DFT results

1. Ag2CuNbSe4 [I222]: DFT-r2SCAN volume 25 Å3/atom
2. K$_{2}$MgSnS$_{4}$ [I$\bar{4}$]: DFT-r2SCAN volume 28 Å3/atom
3. K$_{2}$Y$_{2}$ZnO$_{5}$ [P3m1]: DFT-HSE06 volume 15 Å3/atom
4. Ba$_{2}$CuIrO$_{6}$ [I4/mmm]: DFT-r2SCAN volume 13 Å3/atom
5. Zr3N3SCl [R-3m]: r2SCAN+rVV10 volume 16 Å3/atom
6. CaSO$_{4}$ [I4$_{1}$/amd]: DFT-r2SCAN volume 12 Å3/atom [experiment: CaSO4 (Cmcm): volume 12.76 Å³/atom (diffraction)]
7. Ti$_{9}$N [C2/m]: DFT-r2SCAN volume 16 Å3/atom
8. Hg$_{3}$Te$_{2}$Cl$_{2}$ [I2$_{1}$3]: r2SCAN+D4 volume 29 Å3/atom [experiment: volume 29.01 Å³/atom (diffraction)]
9. CaNiAl$_{3}$Si [Cmcm]: DFT-PBE volume 17 Å3/atom
10. WMo$_{2}$Re$_{5}$ [Cmmm]: DFT-PBE volume 15 Å3/atom
11. MgPb [R$\bar{3}$m]: DFT-r2SCAN volume 26 Å3/atom
12. RbAlF4 [P4/mmm]: DFT-r2SCAN volume 14 Å3/atom [experiment: RbAlF4 (P4/mbm): volume 13.84 Å³/atom (diffraction)]
13. wurtzite InSb [P6$_{3}$mc]: DFT-r2SCAN volume 35 Å3/atom [experiment: InSb (F-43m): volume 34.12 Å³/atom (diffraction)]
14. MnMoTeO$_{6}$ [P2$_{1}$2$_{1}$2]: r2SCAN+rVV10 volume 13 Å3/atom
15. Rb$_{3}$AsF$_{6}$ [C2/m]: DFT-r2SCAN volume 20 Å3/atom
16. CmAu$_{2}$Ge$_{2}$ [P2$_{1}$/m]: DFT-r2SCAN volume 20 Å3/atom